DFT-HSE06 run on YTe₂ in C2/m, monoclinic finished: calculated bandgap energy = 0.81 eV
DFT-HSE06 run on Sb₄Se₃S₃ in P2₁/m, monoclinic finished: calculated bandgap energy = 1.53 eV; vs measured: Sb4Se3S3 (alloy, Pnma): band gap 1.33 eV (nanostructure, optical absorption)
r2SCAN+rVV10 run on germanium in P4̄m2, tetragonal finished: calculated bandgap energy = 0.00 eV
DD-r2SCANH with spin-orbit coupling run on Tl₂MoO₆ in C2/c, monoclinic finished: calculated bandgap energy = 2.17 eV
DFT-HSE06 run on Bi₂Ge₂S₅ in P3̄m1, trigonal finished: calculated bandgap energy = 0.98 eV
DFT-HSE06 run on LiLaMgAlN3 in C2/m finished: calculated bandgap energy = 2.90 eV
DFT-HSE06 run on AcVO₃ in C2/c, monoclinic finished: calculated bandgap energy = 2.78 eV
DFT-HSE06 run on GaAl4As5 in P21 finished: calculated bandgap energy = 2.16 eV
DFT-HSE06 run on neodymium oxide in R3̄c, rhombohedral (remark: 4f levels left out) finished: calculated bandgap energy = 5.21 eV; vs measured: Nd2O3 (P-3m1): band gap 4.6 eV
DD-RSH-CAM with spin-orbit coupling run on K₃SbO in P1, triclinic finished: calculated bandgap energy = 1.95 eV
HSE06+D3 run on As₂₃Te₂S₂₄Br₂₃ in P1, triclinic finished: calculated bandgap energy = 1.69 eV
HSEsol run on Ba₂₃HgSb₈(BO₃)₈ in Cm, monoclinic finished: calculated bandgap energy = 0.45 eV
DFT-HSE06 run on PbSbF7 in P21/c finished: calculated bandgap energy = 5.52 eV
DFT-HSE06 run on SrCa3N2F2 in P2/c finished: calculated bandgap energy = 2.88 eV
DD-r2SCANH with spin-orbit coupling run on ZnAl₂SiN₄ in Pmc2₁, orthorhombic finished: calculated bandgap energy = 5.93 eV
DFT-HSE06 run on CaV₂O₄ in I4₁/amd, tetragonal finished: calculated bandgap energy = 2.57 eV; vs measured: CaV2O4 (calcium ferrite type, Pnma): optical gap 0.07 eV (polycrystal, onset of interband conductivity, optical conductivity)